ZrTi2Se6 (space group R-3, no. 148) | MS-B86bl | near-Fermi-level density of states (DOS, window half-width ≈ 0.2 eV) 0.133 states/eV per atom
AgGa2Al5 (space group Fmmm) | PBEsol | near-Fermi-level density of states (DOS, window half-width ≈ 0.2 eV) 0.329 states/eV per atom
AgAl6 (space group C2/m, no. 12) | BEEF-vdW | near-Fermi-level density of states (DOS, window half-width ≈ 0.2 eV) 0.399 states/eV per atom
NiCo5 (space group P2/m, no. 10), using the NiCu5 cell parameters | PBEsol | near-Fermi-level density of states (DOS, window half-width ≈ 0.2 eV) 1.173 states/eV per atom | spin polarisation of the electronic states near the Fermi level -73.80 % | highest spin moment of any atom 1.747 Bohr magnetons
Zr2As (space group I4/mmm, no. 139), +1% strain applied along the [001] axis | HSE06 | near-Fermi-level density of states (DOS, window half-width ≈ 0.2 eV) 0.478 states/eV per atom | energy relative to the unstrained structure 1.225 meV per atom | uniaxial stress (tension positive) 2.228 GPa
SrMgCuSi2 (space group I-4m2, no. 119), using the SrMgAuSi2 cell parameters | r2SCAN | near-Fermi-level density of states (DOS, window half-width ≈ 0.2 eV) 0.230 states/eV per atom | intraband plasma frequency ωp (isotropic average) 4.230 eV | intraband plasma frequency ωp (E ∥ ab) 4.382 eV | c-axis unscreened plasma energy 3.906 eV | direction-averaged ρλ 21.77 10⁻¹⁶ Ω m² | (ρλ)_ab 21.19 10⁻¹⁶ Ω m²
HfSeTe (space group P-3m1, no. 164) | optB88-vdW | near-Fermi-level density of states (DOS, window half-width ≈ 0.2 eV) 0.241 states/eV per atom
barium disilicide (space group P6/mmm, no. 191), +1% axial strain along [11-20] at fixed cross-section | r2SCAN | near-Fermi-level density of states (DOS, window half-width ≈ 0.2 eV) 0.593 states/eV per atom | Fermi velocity averaged over the Fermi surface 5.844 10⁵ m/s | energy relative to the unstrained structure 0.591 meV per atom | uniaxial stress (tension positive) 0.537 GPa
Pd2NiSn (space group Fm-3m, no. 225), using the Pd2AgSn cell parameters | LAK | near-Fermi-level density of states (DOS, window half-width ≈ 0.2 eV) 0.914 states/eV per atom | Fermi velocity averaged over the Fermi surface 3.748 10⁵ m/s | spin polarisation of the electronic states near the Fermi level -53.88 % | highest spin moment of any atom 0.875 Bohr magnetons
SrMgRh2N2 (space group P4/mmm, no. 123) | HSE12s | near-Fermi-level density of states (DOS, window half-width ≈ 0.2 eV) 0.284 states/eV per atom
L12 Mn3Ge (space group Pm-3m, no. 221) | AM05 | near-Fermi-level density of states (DOS, window half-width ≈ 0.2 eV) 1.216 states/eV per atom | Fermi velocity averaged over the Fermi surface 1.412 10⁵ m/s | spin polarisation of the electronic states near the Fermi level -52.64 % | highest spin moment of any atom 2.382 Bohr magnetons [experiment: ordered moment = 0.87 μB (powder, for Mn, saturation magnetisation per Mn)]
Sr2MgZnN (space group P4/mmm) | rev-vdW-DF2 | near-Fermi-level density of states (DOS, window half-width ≈ 0.2 eV) 0.677 states/eV per atom
Nb4VC2N3 (space group P-6m2) | PBEsol | near-Fermi-level density of states (DOS, window half-width ≈ 0.2 eV) 0.491 states/eV per atom | Voigt–Reuss–Hill shear modulus 179.6 GPa | Hill-averaged Young's modulus 453.1 GPa | elastic constant C11 552.7 GPa | elastic constant C12 207.4 GPa | elastic constant C13 137.7 GPa
Sc3PTe2 (space group I4/mmm, no. 139) | TM | near-Fermi-level density of states (DOS, window half-width ≈ 0.2 eV) 0.433 states/eV per atom
PtNiSi (space group P3m1, no. 156), +3.6% axial strain along [1-100] at fixed cross-section | PBEsol | near-Fermi-level density of states (DOS, window half-width ≈ 0.2 eV) 0.429 states/eV per atom | intraband plasma frequency ωp (isotropic average) 5.229 eV | direction-averaged ρλ 11.10 10⁻¹⁶ Ω m² | energy relative to the unstrained structure 15.67 meV per atom | uniaxial stress (tension positive) 10.11 GPa
CrMoPt8 (space group P4/m, no. 83) | PBEsol | near-Fermi-level density of states (DOS, window half-width ≈ 0.2 eV) 1.083 states/eV per atom | spin polarisation of the electronic states near the Fermi level 4.29 % | Voigt–Reuss–Hill shear modulus 117.0 GPa | Hill-averaged Young's modulus 307.3 GPa | elastic constant C11 415.3 GPa | elastic constant C12 191.7 GPa
MgMnP (space group P4/nmm, no. 129) | SOGGA | near-Fermi-level density of states (DOS, window half-width ≈ 0.2 eV) 0.514 states/eV per atom | spin polarisation of the electronic states near the Fermi level -29.94 % | highest spin moment of any atom 1.557 Bohr magnetons
CsCoS2 (space group Immm, no. 71) | TM | near-Fermi-level density of states (DOS, window half-width ≈ 0.2 eV) 0.742 states/eV per atom | spin polarisation of the electronic states near the Fermi level 18.87 % | highest spin moment of any atom 2.232 Bohr magnetons
MgHfCu2 (space group P4/mmm) | PBEsol+SOC | near-Fermi-level density of states (DOS, window half-width ≈ 0.2 eV) 0.675 states/eV per atom
YCu2Al (space group R-3m, no. 166) | MS-B86bl | near-Fermi-level density of states (DOS, window half-width ≈ 0.2 eV) 0.412 states/eV per atom | Fermi velocity averaged over the Fermi surface 6.292 10⁵ m/s
Ti3IrCo2 (space group P4/mmm) | PBEsol | near-Fermi-level density of states (DOS, window half-width ≈ 0.2 eV) 1.115 states/eV per atom | spin polarisation of the electronic states near the Fermi level 3.06 % | Voigt–Reuss–Hill shear modulus 60.31 GPa | Hill-averaged Young's modulus 164.3 GPa | elastic constant C11 274.5 GPa | elastic constant C12 130.1 GPa
hexagonal magnesium diboride, strained +3% in shear between [1-100] and [11-20] | SCAN+rVV10 | near-Fermi-level density of states (DOS, window half-width ≈ 0.2 eV) 0.216 states/eV per atom | Fermi velocity averaged over the Fermi surface 8.731 10⁵ m/s | energy relative to the unstrained structure 5.204 meV per atom | stress in shear 5.667 GPa
Cd5Zn (space group P-6m2, no. 187) | mBEEF (remark: doubtful: it relaxed to a cell whose proportions differ from the given one's by over 8%) | near-Fermi-level density of states (DOS, window half-width ≈ 0.2 eV) 0.199 states/eV per atom
YIn2Te2S2 (space group Cm, no. 8), using the ScIn2Te2S2 cell parameters | HSE06 | near-Fermi-level density of states (DOS, window half-width ≈ 0.2 eV) 0.263 states/eV per atom
VSnS2Se2 (space group P-3m1, no. 164), (0001) plane strained biaxially by -2% | rVV10 | near-Fermi-level density of states (DOS, window half-width ≈ 0.2 eV) 0.285 states/eV per atom | spin polarisation of the electronic states near the Fermi level 68.40 % | highest spin moment of any atom 1.158 Bohr magnetons | energy relative to the unstrained structure 7.644 meV per atom | mean in-plane normal stress in the tension-positive convention -2.813 GPa
HfZrCu (space group P4/mmm, no. 123), using the HfTiCu cell parameters | HSE12+SOC | near-Fermi-level density of states (DOS, window half-width ≈ 0.2 eV) 0.335 states/eV per atom
Fe2SnGe (space group Fm-3m), on the lattice of Fe2AlGe | mBEEF | near-Fermi-level density of states (DOS, window half-width ≈ 0.2 eV) 0.447 states/eV per atom | Fermi velocity averaged over the Fermi surface 1.831 10⁵ m/s | highest spin moment of any atom 0.000 Bohr magnetons
Nb2W2TiC5 (space group P3m1, no. 156) | OFR2 | near-Fermi-level density of states (DOS, window half-width ≈ 0.2 eV) 0.499 states/eV per atom
BaMgSiSn2 (space group I-4m2, no. 119) | PBEsol+SOC | near-Fermi-level density of states (DOS, window half-width ≈ 0.2 eV) 0.315 states/eV per atom
ScAl2Si (space group I4/mmm) | LDA | near-Fermi-level density of states (DOS, window half-width ≈ 0.2 eV) 0.300 states/eV per atom | Fermi velocity averaged over the Fermi surface 7.336 10⁵ m/s
TaPd3 (space group I4/mmm), on the lattice of TaNi3 | r2SCAN | near-Fermi-level density of states (DOS, window half-width ≈ 0.2 eV) 0.269 states/eV per atom | Fermi velocity averaged over the Fermi surface 6.621 10⁵ m/s | intraband plasma frequency ωp (isotropic average) 5.312 eV | intraband plasma frequency ωp (E ∥ ab) 5.576 eV | c-axis unscreened plasma energy 4.741 eV | direction-averaged ρλ 13.02 10⁻¹⁶ Ω m²
Ba5In (space group P4/mmm, no. 123), (100) plane strained biaxially by +1.2% | PBEsol | near-Fermi-level density of states (DOS, window half-width ≈ 0.2 eV) 1.500 states/eV per atom | energy relative to the unstrained structure 1.113 meV per atom | mean in-plane normal stress in the tension-positive convention 0.294 GPa